* β-Si3N4: PBEsol static permittivity 8.3 [measured: static permittivity 7.9 (ceramic, hot-pressed, at 10 GHz)]
* CdF2 in Pbcn: PBE0@PBE computed band gap 5.73 eV [measured: CdF2 (Fm-3m): optical gap 8.0 eV (reflection spectroscopy)]
* wurtzite ZnS in P6_3mc: PET-OMat-S (machine-learned potential) lowest optical phonon at the zone centre (negative if imaginary) 75.14 cm⁻¹
* spinel CoNi2S4, at p = 8 GPa: PET-OMat-S (machine-learned potential) volume 13.9 Å³ per atom